Calculated properties

Crystal  Space group  Theory  Remark  Result  experiment
Ba2P7I  P21/m  r²SCAN  -  bulk modulus 29 GPa  -
Cd$_2$O$_4$Ti  No. 95  r²SCAN  -  energy of formation -2.15 eV per atom  -
NiAs-type manganese arsenide  -  r²SCAN  -  energy of formation -0.45 eV per atom  formation enthalpy -13.7 kcal/mol (298 K)
Na5IO6  C2/m  diffusion Monte Carlo on cohesion (with LDA's fixed nodes)  -  cohesive energy by diffusion Monte Carlo 3.37 eV per atom  -
In7Te  Fm-3m  vdW-DF-cx  -  net moment 0.00 μB per atom  -
LiNbO3-type zinc metastannate  No. 161  r²SCAN  -  bulk modulus 195 GPa  -
KSe$_3$SiTl  No. 12  HSE  -  calculated band gap 2.52 eV  -
Cu$_5$FeO$_8$  No. 2  r2SCAN+U  -  bulk modulus 108 GPa  -
HfMoN  P4/nmm  r²SCAN  -  bulk modulus 268 GPa  -
hexagonal yttrium manganite  No. 185  GGA-PBEsol  the magnetic order is undecided  largest atomic moment 3.00 μB; magnetisation 0.00 T; lead of parallel spins over the best other order -81 meV per magnetic atom  ordered moment 2.9 μB (hexagonal, for Mn, 30 K, neutron powder diffraction); YMnO3 (hexagonal, P63cm): saturation moment per atom 0.04 μB (in a saturating field, average per Mn over oxygen-deficient strained film on Al2O3 with coexisting ferromagnetic and antiferromagnetic regions, SQUID magnetometry)
Ca2ZnMn3Sn2O12  P42/n  r2SCAN+U  -  energy of formation -2.20 eV per atom  -
tetragonal DyPt2Si2 (102)  I4/mmm, tetragonal  r²SCAN  -  surface energy 1.34 J/m²  -
Ti8O13  R-3  HSE  -  calculated band gap 0.54 eV  -
Cr$_2$Ni$_9$Ti  No. 123  GGA-PBEsol  -  bulk modulus 222 GPa  -
Ca$_6$NZn$_2$  No. 225  r²SCAN  the magnetic order is undecided  largest atomic moment 0.02 μB; magnetisation 0.04 T; size of the spin polarisation at Fermi level 9 %  -
zircon-type CrLuO$_4$  -  HSE  -  calculated least direct gap 2.26 eV; density 6.35 g/cm³; energy above competing phases 4 meV/atom  -